Calculated properties

According to PBEsol, CdZnTe2 in P-4m2 (+2.4% biaxial strain in the (110) plane, other dimensions held) has an avg. NN distance rNN of 2.727 Å, a shortest Cd nearest-neighbour distance of 2.837 Å and a longest Cd–X distance (X = first-shell neighbor) of 2.837 Å.
According to PBE, YSc6AlN8 in C2/m has an average distance from the Al site to its 6 nearest neighbors of 2.194 Å.
At the PBE level, Cu2GaAlO4 in P2/m, #10 (at 5 gigapascals) shows an electron effective mass m* of 0.55 m0.
According to LDA, Re2SSe2Te in P3m1, #156 has a volume of 19.4 Å³ per atom.
According to GLLB-SC, chalcopyrite CuBS2 (ε_biax = +2.4% in the (001) plane, all other strains zero) has a directionally averaged hole effective mass (harmonic mean) of 0.610 m0.
At the SevenNet-l3i5 (machine-learned potential) level, MgMnSe2 in P-4m2, #115 (at 1 gigapascals) shows a max. Γ phonon freq. (computed cell) of 260.1 1/cm.
At the Stillinger-Weber (force field) level, Hg5STe4 in R3m, #160 shows a GH of 15.63 GPa, an E_Hill of 42.17 GPa, a C11 of 69.89 GPa, a C12 of 36.76 GPa, a C13 of 33.34 GPa and a C33 of 71.68 GPa.
According to PBE+D3(BJ), sphalerite ZnTe (ε_biax = +2.4% in the (001) plane, all other strains zero) (remark: without LO-TO splitting) has a highest optical phonon frequency at Γ of 187 1/cm. In experiments on unstrained ZnTe (zinc blende, F-43m), the highest zone-centre phonon is 177 cm⁻¹ (single crystal, 300 K, off-resonance Raman).